Q: What does PBEsol give for monoclinic MgInS2I (P2/m)?
A: The density is 4.187 g/cm³, the mean distance to the nearest neighbour is 2.567 Å, the lattice constant a is 4.638 Å, the lattice constant b is 3.789 Å, the lattice constant c is 7.652 Å and the β of the conventional cell is 103.2 °.

Task: estimate the PBEsol result for rhombohedral SrFe2TiO6 (R3).
Answer: density 5.166 g/cm³, mean distance to the nearest neighbour 1.981 Å, lattice constant a 5.230 Å, lattice constant c 13.97 Å and mean distance from the Sr site to its 9 nearest neighbours 2.656 Å

Task: estimate the PBEsol result for L12 PtFe3 (Pm-3m).
Answer: density 12.15 g/cm³, mean distance to the nearest neighbour 2.597 Å, lattice constant a 3.673 Å and mean distance from the Fe site to its 12 nearest neighbours 2.597 Å
Experimentally, it has a = 3.75 Å (L1_2).

Q: What does PBEsol give for cubic CsRbMnH6 (F-43m)?
A: The density is 2.871 g/cm³, the mean distance to the nearest neighbour is 1.968 Å, the lattice constant a is 8.646 Å and the mean distance from the Rb site to its 12 nearest neighbours is 3.100 Å.

Q: What does rev-vdW-DF2 give for trigonal GeBi3SbSe7 (P3m1)?
A: The density is 6.915 g/cm³, the mean distance to the nearest neighbour is 2.872 Å, the lattice constant a is 4.116 Å, the lattice constant c is 22.49 Å and the mean distance from the Se site to its first shell of neighbours is 2.940 Å.

Task: estimate the PBE+D3(BJ) result for Sn2SSe3 (P-3m1) (P-3m1 order with 12% unlike pairs).
Answer: density 5.680 g/cm³, mean distance to the nearest neighbour 2.683 Å, lattice constant a 3.792 Å and lattice constant c 23.77 Å

Q: What does PBE give for bcc Fe (initial structure: BCC)?
A: The density is 8.175 g/cm³, the mean distance to the nearest neighbour is 2.452 Å, the lattice constant a is 2.831 Å and the shortest distance from Fe to another atom is 2.452 Å.
In experiments on it, the density is 7.874 g/cm³ (bcc, 293 K) and a = 2.87 Å (298 K).

Task: estimate the PBEsol result for cubic Cu3Sb2 (Pn-3m).
Answer: density 7.037 g/cm³, mean distance to the nearest neighbour 2.553 Å, lattice constant a 5.895 Å and mean distance from the Cu site to its 4 nearest neighbours 2.553 Å

Task: estimate the r2SCAN result for tetragonal BaPbHf2O6 (P4/mmm).
Answer: density 9.324 g/cm³, mean distance to the nearest neighbour 2.237 Å, lattice constant a 4.142 Å, lattice constant c 8.279 Å and mean distance from the Pb site to its 12 nearest neighbours 2.921 Å

Task: estimate the PBEsol result for trigonal PbSi5C5Sn (P3m1).
Answer: density 5.241 g/cm³, mean distance to the nearest neighbour 1.983 Å, lattice constant a 3.165 Å, lattice constant c 19.23 Å and mean distance from the Pb site to its 4 nearest neighbours 3.072 Å

Q: What does PBE+D3(BJ) give for hexagonal ReSTe (P6_3mc)?
A: The density is 9.658 g/cm³, the mean distance to the nearest neighbour is 2.500 Å, the lattice constant a is 3.236 Å, the lattice constant c is 13.11 Å and the mean distance from the Re site to its 6 nearest neighbours is 2.571 Å.

Q: What does PBE give for CuCdZn4O6 (Cm)?
A: The density is 5.705 g/cm³, the mean distance to the nearest neighbour is 2.003 Å, the lattice constant a is 12.23 Å, the lattice constant b is 3.329 Å, the lattice constant c is 7.930 Å and the β of the conventional cell is 105.8 °.

Task: estimate the PBE result for PdRuSi2 (P21/m).
Answer: density 7.675 g/cm³, mean distance to the nearest neighbour 2.436 Å, lattice constant a 5.655 Å, lattice constant b 3.118 Å, lattice constant c 6.471 Å and β of the conventional cell 90.48 °

Q: What does PBE+D3(BJ) give for rhombohedral InBN2 (R3)?
A: The density is 5.137 g/cm³, the mean distance to the nearest neighbour is 1.635 Å, the lattice constant a is 5.127 Å, the lattice constant c is 19.63 Å and the mean distance from the In site to its 3 nearest neighbours is 2.074 Å.

Task: estimate the PBE result for β-Ge3N4 (P63/m).
Answer: density 5.108 g/cm³, mean distance to the nearest neighbour 1.853 Å, lattice constant a 8.127 Å, lattice constant c 3.113 Å and shortest distance from Ge to another atom 1.852 Å
In experiments on Ge3N4 (P63/m), a = 8.038, c = 3.074 Å (powder). In experiments on Ge3N4 (phase not stated), the density is 5.25 g/cm³ (300 K).

Task: estimate the PBE result for Na2TaNbO6 (P4/m).
Answer: density 5.642 g/cm³, mean distance to the nearest neighbour 2.103 Å, lattice constant a 5.542 Å, lattice constant c 3.985 Å and mean distance from the Na site to its 8 nearest neighbours 2.659 Å

Task: estimate the PBEsol result for orthorhombic TiNbSi2 (Pmm2).
Answer: density 5.513 g/cm³, mean distance to the nearest neighbour 2.587 Å, lattice constant a 3.526 Å, lattice constant b 3.772 Å, lattice constant c 4.461 Å and mean distance from the Nb site to its 12 nearest neighbours 2.785 Å

Task: estimate the PBE result for tetragonal ZrTi2 (I4/mmm).
Answer: density 5.353 g/cm³, mean distance to the nearest neighbour 2.900 Å, lattice constant a 2.996 Å, lattice constant c 12.92 Å and mean distance from the Ti site to its 14 nearest neighbours 3.161 Å

Task: estimate the PBEsol result for D03 Fe3Ga (Fm-3m).
Answer: density 8.654 g/cm³, mean distance to the nearest neighbour 2.454 Å, lattice constant a 5.668 Å and mean distance from the Fe site to its 8 nearest neighbours 2.454 Å
As measured, it has a = 5.812 Å.

Task: estimate the rev-vdW-DF2 result for TaMoTe4 (P-6m2).
Answer: density 8.357 g/cm³, mean distance to the nearest neighbour 2.768 Å, lattice constant a 3.606 Å, lattice constant c 13.89 Å and mean distance from the Ta site to its 6 nearest neighbours 2.791 Å

Q: What does PBE give for pyrite-type PtSb2?
A: The density is 10.37 g/cm³, the mean distance to the nearest neighbour is 2.715 Å, the lattice constant a is 6.550 Å and the mean distance from the Pt site to its 6 nearest neighbours is 2.715 Å.
In experiments on it, the density is 10.964 g/cm³ (300 K) and a = 6.442 Å (diffraction).

Q: What does PBE+D3(BJ) give for orthorhombic Ga2AlB3P6 (Amm2)?
A: The density is 2.687 g/cm³, the mean distance to the nearest neighbour is 2.086 Å, the lattice constant a is 7.000 Å, the lattice constant b is 3.615 Å, the lattice constant c is 18.79 Å and the mean distance from the P site to its 3 nearest neighbours is 2.087 Å.

Task: estimate the PBEsol result for PtNi2IrGe2Si2 (Pm).
Answer: density 10.58 g/cm³, mean distance to the nearest neighbour 2.345 Å, lattice constant a 5.410 Å, lattice constant b 3.450 Å, lattice constant c 5.936 Å and β of the conventional cell 90.16 °

Q: What does rev-vdW-DF2 give for BiAlO3 (P4mm)?
A: The density is 7.919 g/cm³, the mean distance to the nearest neighbour is 1.940 Å, the lattice constant a is 3.643 Å, the lattice constant c is 4.486 Å and the mean distance from the Al site to its 5 nearest neighbours is 1.869 Å.
Experimentally, BiAlO3 (perovskite, R3c) has a density of 8.201 g/cm³ (from unit-cell volume).

Q: What does r2SCAN give for cubic WS3 (Pm-3m) (+4.5% (001) biaxial strain)?
A: The density is 4.260 g/cm³, the mean distance to the nearest neighbour is 2.367 Å, the shortest distance from S to its first shell of neighbours is 2.295 Å, the longest distance from S to its first shell of neighbours is 2.438 Å and the strain normal to the (001) plane is -1.616 %.

Task: estimate the PBE result for Pb2CuMgO4 (P4/mmm).
Answer: density 7.017 g/cm³, mean distance to the nearest neighbour 2.068 Å, lattice constant a 3.861 Å, lattice constant c 8.989 Å and mean distance from the Mg site to its 2 nearest neighbours 1.842 Å

Q: What does PBE+D3(BJ) give for rhombohedral NbSSe (R3m)?
A: The density is 5.737 g/cm³, the mean distance to the nearest neighbour is 2.506 Å, the lattice constant a is 3.360 Å, the lattice constant c is 18.12 Å and the mean distance from the Nb site to its 6 nearest neighbours is 2.530 Å.

Q: What does PBE give for rhombohedral Sb3Ga2P4As (R3m)?
A: The density is 3.991 g/cm³, the mean distance to the nearest neighbour is 2.506 Å, the lattice constant a is 3.863 Å, the lattice constant c is 67.94 Å and the mean distance from the Sb site to its 4 nearest neighbours is 2.937 Å.

Q: What does PBE give for Pd2MgNiO4 (C2/m)?
A: The density is 6.617 g/cm³, the mean distance to the nearest neighbour is 1.952 Å, the lattice constant a is 12.02 Å, the lattice constant b is 2.952 Å, the lattice constant c is 5.141 Å and the β of the conventional cell is 98.10 °.

Q: What does PBE give for Fe3PdN (Pm-3m) (+1.2% biaxial strain in the (001) plane)?
A: The density is 8.206 g/cm³, the mean distance to the nearest neighbour is 2.092 Å, the shortest distance from N to its first shell of neighbours is 1.911 Å, the longest distance from N to its first shell of neighbours is 1.952 Å and the strain normal to the (001) plane is -0.936 %.

Q: What does PBEsol give for cubic NaSn3 (Pm-3m)?
A: The density is 6.150 g/cm³, the mean distance to the nearest neighbour is 3.308 Å, the lattice constant a is 4.678 Å and the mean distance from the Sn site to its 12 nearest neighbours is 3.308 Å.

Q: What does PBEsol give for cubic CuRh2O4 (uniaxial strain ε = +0.75% along [110])?
A: The density is 7.263 g/cm³, the mean distance to the nearest neighbour is 2.006 Å, the shortest distance from Rh to its first shell of neighbours is 2.031 Å and the longest distance from Rh to its first shell of neighbours is 2.032 Å.